At the r²SCAN level, MnAu3 (space group P63/mmc) shows an average volume per atom of 17.0 Å3/atom.

At the r²SCAN level, Rb2MgVF6 (space group Pmma) shows an average volume per atom of 16.0 Å3/atom.

According to PBE, CeEuPt₂ (space group Fm3̄m) has an average volume per atom of 23.0 Å3/atom.

At the r²SCAN level, RbSbO₂ (space group C2/c) shows an average volume per atom of 21.1 Å3/atom.

According to PBE, low-temperature Na₂Ti₃Cl₈ has an average volume per atom of 22.2 Å3/atom. Experimentally, it has a volume of 22.04 Å³/atom (diffraction).

At the r²SCAN level, LiPdS (space group Cmme) shows an average volume per atom of 16.8 Å3/atom.

According to PBE, Re₃S₄Br (space group P1̄) has an average volume per atom of 25.0 Å3/atom.

At the r²SCAN level, V4Fe3Ir4Be5 (space group P-43m) shows an average volume per atom of 11.4 Å3/atom.

According to PBE, LiMn₂FeF₈ (space group Immm) has an average volume per atom of 12.2 Å3/atom.

According to PBE, LaCr2B6 (space group Immm) has an average volume per atom of 9.6 Å3/atom.

At the r²SCAN+U level, NaCr₂F₆ (space group P1̄) shows an average volume per atom of 14.3 Å3/atom.

At the PBE level, Ti6O (space group C2/m) shows an average volume per atom of 15.4 Å3/atom. Experiment gives Ti6O (P-31m) a volume of 15.43 Å³/atom (diffraction).

At the PBE level, barium manganese niobate (Ba₃MnNb₂O₉) (space group P3̄m1) shows an average volume per atom of 14.3 Å3/atom. When it is measured, the volume is 13.93 Å³/atom (diffraction).

According to r²SCAN+rVV10, Tl2GeTeO6 (space group R3) has an average volume per atom of 16.4 Å3/atom.

At the r²SCAN+rVV10 level, Ag₃I₂Br (space group I4/mmm) shows an average volume per atom of 26.6 Å3/atom.

At the r²SCAN+rVV10 level, Au3Tl2Te2 (space group R-3m) shows an average volume per atom of 27.1 Å3/atom.